{"compound": "KInS2", "space_group": "R-3m", "system": "(11-20)-oriented surface, film 7.9 angstroms in thickness", "method": "GGA-PBEsol", "remark": "doubtful: it includes the strain energy of another functional's geometry", "surface formation energy [J m-2]": 0.31}
{"compound": "β-MoSi2", "system": "(0001)-oriented surface, film 8.8 angstroms in thickness", "method": "r²SCAN", "remark": "doubtful: it includes the strain energy of another functional's geometry", "surface formation energy [J m-2]": 2.15}
{"compound": "KAgSiO3", "space_group": "C2/c", "method": "GGA-PBEsol", "average volume per atom [Å3/atom]": 14.1}
{"compound": "Al3BN4", "system": "atomically thin sheet", "method": "MS2", "ionization potential (IP) [eV]": 5.44}
{"compound": "Sc2Ge2S5", "space_group": "P-3m1", "system": "Zr substituting for Sc, 1 in 8", "method": "HSEsol", "remark": "doubtful: the moment doesn't fit the electron count, so bands are partly filled on this k-mesh", "computed maximum gap around the Fermi energy [eV]": 1.176, "computed gap between the highest occupied and lowest unoccupied levels [eV]": 0.000, "net μ_spin per cell [μ_B]": 0.500, "maximum local spin moment [μ_B]": 0.155}
{"compound": "TaNbCN", "space_group": "Imm2", "method": "PET-MAD-S 1.6 (machine-learned potential)", "average volume per atom [Å3/atom]": 11.2}
{"compound": "VPtNi", "space_group": "C2/c", "system": "(0 0 1)-oriented surface, film 8.5 angstroms in thickness", "method": "AM05", "work function [eV]": 5.04}
{"compound": "BaPbTi2O6", "space_group": "I4mm", "method": "r²SCAN", "frequency of the highest optical mode at Γ in the computed cell [cm-1]": 807.0}
{"compound": "vacancy-ordered double perovskite Cs2TiCl6", "expt.": "Cs2TiCl6 (Fm-3m): optical gap = 2.54 eV (film, optical absorption onset)", "method": "GGA-PBE", "computed bandgap [eV]": 2.26}
{"compound": "In3NPAs", "space_group": "P3m1", "method": "GGA-PBEsol", "density of states within about 0.4 eV of the Fermi energy [states/eV per atom]": 0.111}
{"compound": "Nb", "space_group": "Im-3m", "system": "(1 1 1)-oriented surface, film 9.4 angstroms in thickness", "method": "GGA-PBEsol", "density of states within about 0.2 eV of the Fermi energy [states/eV per atom]": 1.366}
{"compound": "SnAl2O4", "space_group": "Ama2", "method": "r²SCAN", "directionally averaged hole effective mass (harmonic mean) [m0]": 1.723}
{"compound": "ScGaO3", "space_group": "R-3", "system": "(11-20) surface, 10.4 Å film", "method": "SevenNet-l3i5 (machine-learned potential)", "surface formation energy [J m-2]": 1.19}
{"compound": "ReMoS2Se2", "space_group": "C2/m", "system": "atomically thin sheet, 2 ML", "method": "optB86b-vdW", "density of states within about 0.2 eV of the Fermi energy [states/eV per atom]": 0.415}
{"compound": "In2GaP3", "space_group": "P3m1", "system": "Cd substituting for In (site 2 of 2), 1 in 8", "method": "r²SCAN", "substitution energy [eV]": 1.14}
{"compound": "CsRbSiBrI5", "space_group": "Imm2", "system": "(0 1 0)-oriented surface, film 4.0 angstroms in thickness", "method": "DFT-LDA", "ionization potential (IP) [eV]": 5.66}
{"compound": "CsAuTe", "space_group": "Pmma", "system": "Sb_{Te} center, 1-in-8 doping, with -2.4% equibiaxial strain parallel to (001)", "method": "GGA-PBEsol", "net μ_spin per cell [μ_B]": 0.965, "maximum local spin moment [μ_B]": 0.177}
{"compound": "orthorhombic GeS", "space_group": "Pnma", "system": "sheet, 2 layers", "expt.": "GeS (Pnma): electron affinity = 4.11 eV (photoemission ionisation energy minus band gap)", "method": "rev-vdW-DF2", "electron affinity (EA) [eV]": 3.68}
{"compound": "PbSnSe2", "space_group": "R-3m", "system": "(11-20)-oriented surface, film 4.3 angstroms in thickness", "method": "GGA-PBE", "computed bandgap [eV]": 1.27}
{"compound": "Zr3NbC4", "space_group": "R-3m", "system": "neutral C vacancy (next to 3 Nb and 3 Zr), 32-atom cell", "method": "GGA-PBE", "density of states within about 0.4 eV of the Fermi energy [states/eV per atom]": 0.263}
{"compound": "ordered In0.5Ga0.5Sb0.5As0.5", "space_group": "P3m1", "system": "As_{Ga} (q = 0) center, 36 atoms/cell", "method": "WC", "net μ_spin per cell [μ_B]": 0.000, "maximum local spin moment [μ_B]": 0.000}
{"compound": "SnGeS2", "space_group": "Pmc21", "system": "sheet, 1 layer", "method": "DFT-LDA", "remark": "doubtful", "electron affinity (EA) [eV]": 3.43}
{"compound": "CoMnAs2", "space_group": "Pmn2_1", "system": "(1 0 0)-oriented surface, film 3.4 angstroms in thickness", "method": "GGA-PBE", "surface formation energy [J m-2]": 0.61}
{"compound": "Ga2S3", "space_group": "Imm2", "system": "(1 0 0)-oriented surface, film 7.3 angstroms in thickness", "expt.": "bulk Ga2S3 (monoclinic, Cc): band gap = 3.05 eV (single crystal, 300 K, thermoreflectance)", "method": "HSE", "computed smallest direct gap [eV]": 3.494}
{"compound": "InAl2As3", "space_group": "P3m1", "system": "(11-20)-oriented surface, film 6.2 angstroms in thickness", "method": "GGA-PBE", "remark": "doubtful: it includes the strain energy of another functional's geometry", "surface formation energy [J m-2]": 0.62}
{"compound": "YIn3N4", "space_group": "Pm-3m", "method": "revTPSS", "remark": "doubtful: the average over energy may be far from the value at the Fermi level itself, and can even change the other way", "density of states within about 0.4 eV of the Fermi energy [states/eV per atom]": 0.192}
{"compound": "B20 MnSi", "space_group": "P213", "system": "(001) surface, 4.5 Å film", "method": "GGA-PBEsol", "remark": "doubtful: it includes the strain energy of another functional's geometry", "surface formation energy [J m-2]": 2.51}
{"compound": "ScHfAg2", "space_group": "P4/mmm", "method": "rev-vdW-DF2", "average volume per atom [Å3/atom]": 19.7}
{"compound": "ordered Hf0.5Zr0.5Br3.5Cl0.5", "space_group": "P1", "method": "DFT-LDA", "remark": "doubtful", "directionally averaged hole effective mass (harmonic mean) [m0]": 1.378}
{"compound": "ZrB12", "space_group": "Fm-3m", "system": "(0 0 1)-oriented surface, film 3.7 angstroms in thickness", "method": "DFT-LDA", "work function [eV]": 6.21}
{"compound": "ordered Sc0.5Al0.5N", "space_group": "R-3m", "system": "C_{N} center, sublattice concentration 1/14", "method": "GGA-PBEsol", "remark": "doubtful", "net μ_spin per cell [μ_B]": 0.164, "maximum local spin moment [μ_B]": 0.022}
{"compound": "face-centered cubic Ir", "system": "(0 0 1)-oriented surface, film 9.7 angstroms in thickness", "method": "GGA-PBE", "surface formation energy [J m-2]": 2.80}